DFT results

B1 calcium monotelluride / r2SCAN / isotropic shear modulus μ (Hill approximation): 26.42 GPa / polycrystalline Young's modulus (Hill): 65.01 GPa / single-crystal elastic constant C11: 90.89 GPa / single-crystal elastic constant C12: 14.83 GPa / single-crystal elastic constant C44: 20.62 GPa / Poisson's ratio ν_H in the Hill approximation: 0.230
tetragonal Co2HfSi2 [I4/mmm, No. 139] / LDA / formation enthalpy: -0.88 eV/atom
monoclinic SnZn3TeSe3 [Pm, No. 6] / HSE06 / formation enthalpy: -0.59 eV/atom
tetragonal Sc5Co4Ni [P4/mmm, No. 123], +2.4% strain applied along the [100] axis / PBEsol+DMFT / largest long-lived d-shell local moment in the paramagnetic state: 0.323 μ_B / largest equal-time local magnetic moment of any d shell: 1.444 μ_B / mass enhancement m*/m: 1.561
tetragonal calcium wolframate (CaWO4) [I41/a, No. 88], -1% strain applied along the [001] axis / PBEsol / V/N: 12.7 Å^3/atom; vs observed: unstrained CaWO4 (I41/a): volume = 13.04 Å³/atom (298 K, diffraction)
A15 Nb3Pt [Pm-3n, No. 223] / r2SCAN / DOS within ~0.4 eV of E_F: 1.068 states/eV per atom / isotropic shear modulus μ (Hill approximation): 90.74 GPa / polycrystalline Young's modulus (Hill): 239.0 GPa / single-crystal elastic constant C11: 402.8 GPa / single-crystal elastic constant C12: 125.2 GPa / single-crystal elastic constant C44: 67.83 GPa
monoclinic Zr2TeSe6 [C2/m, No. 12] / r2SCAN+rVV10 / computed E_gap: 0.87 eV
Cs2La2ZnCdS6 [Amm2] / PET-OMat-S+D3(BJ) (machine-learned potential) / V/N: 29.7 Å^3/atom
rhombohedral BaCa2SeO6 [R-3, No. 148], +2% isotropic strain within the (0001) plane / optB88-vdW / V/N: 15.3 Å^3/atom
tetragonal ZrGaAl2 [I4/mmm, No. 139] / rVV10 (remark: without LO-TO splitting) / highest phonon wavenumber at q = 0 (without LO–TO splitting): 289 cm-1
CdGaAlSSe3 [P1] / PET-MAD-S 1.6+D3(BJ) (machine-learned potential) / V/N: 24.7 Å^3/atom
tetragonal ScCuOTe [P4/nmm, No. 129] / DD-RSH-CAM / computed minimum direct band gap: 2.125 eV